First-principles data

## ZnLu2La (P4mm, #99)
DFT (PBEsol) results
volume: 26 Å³/atom

## SnSrO3 (R-3c, #167)
DFT (PBEsol) results
volume: 13 Å³/atom
experiment: SnSrO3 (Pnma): volume = 13.07 Å³/atom (diffraction)

## CaAgSb (F-43m)
PET-OMAD-S (machine-learned potential) results
volume: 25 Å³/atom
experiment: CaAgSb (Pnma): volume = 24.75 Å³/atom (diffraction)

## HInO2 (R3m)
hybrid DFT (HSE06) results
volume: 11 Å³/atom
experiment: HInO2 (Pmn21): volume = 9.80 Å³/atom (diffraction)